First-principles data

AlB3P3As (space group Pm)
functional: DFT-PBEsol
average volume per atom: 14.1 Å³/atom

InFeBr6 (space group P-1)
functional: DFT-PBEsol
average volume per atom: 26.6 Å³/atom

Cu<sub>2</sub>Ni<sub>3</sub>La (space group P6/mmm)
functional: DFT-r2SCAN
average volume per atom: 14.4 Å³/atom

InCuBaSi<sub>2</sub> (space group I-4m2)
functional: PET-OMat-S (machine-learned potential)
average volume per atom: 22.1 Å³/atom

CoFeVSi (space group F-43m)
functional: DFT (LDA)
average volume per atom: 10.6 Å³/atom

Zn<sub>4</sub>CdSe<sub>4</sub>Te (space group R3m), at 0.5 GPa
functional: DFT (LDA)
average volume per atom: 23.7 Å³/atom

Bi<sub>2</sub>SnZnK<sub>2</sub> (space group P3m1)
functional: DFT-HSE06
average volume per atom: 38.8 Å³/atom

W<sub>7</sub>Ta<sub>2</sub> (space group P-3m1)
functional: MACE-MPA-0 (machine-learned potential)
average volume per atom: 16.5 Å³/atom

PbSn<sub>2</sub>Si (space group I-42d)
functional: DFT-r2SCAN
average volume per atom: 32.3 Å³/atom

Mg3BN3 (space group P4/mmm), at 8 GPa
functional: DFT-r2SCAN
average volume per atom: 10.0 Å³/atom
experiment: Mg3BN3 (P63/mmc) at ambient pressure: volume = 12.46 Å³/atom (diffraction)

GaIn<sub>3</sub>Se<sub>2</sub>S<sub>2</sub> (space group R3m), +1% biaxial strain in the (0001) plane
functional: HSE06+D3(BJ)
average volume per atom: 25.9 Å³/atom

Nb<sub>3</sub>Si<sub>5</sub>As (space group C2)
functional: PET-OMat-S (machine-learned potential)
average volume per atom: 15.1 Å³/atom

AlInAu<sub>2</sub>S<sub>2</sub>Se<sub>2</sub> (space group P1)
functional: rev-vdW-DF2
average volume per atom: 24.1 Å³/atom

Ba2SnMnO6 (space group Fm-3m)
functional: DFT-PBEsol
remark: not the ground state
average volume per atom: 12.7 Å³/atom

ZrHfGe2Sb2 (space group P4mm)
functional: DFT-PBEsol
average volume per atom: 20.4 Å³/atom

ZnAu<sub>2</sub>GeS<sub>4</sub> (space group I-42m)
functional: vdW-DF-cx
average volume per atom: 21.5 Å³/atom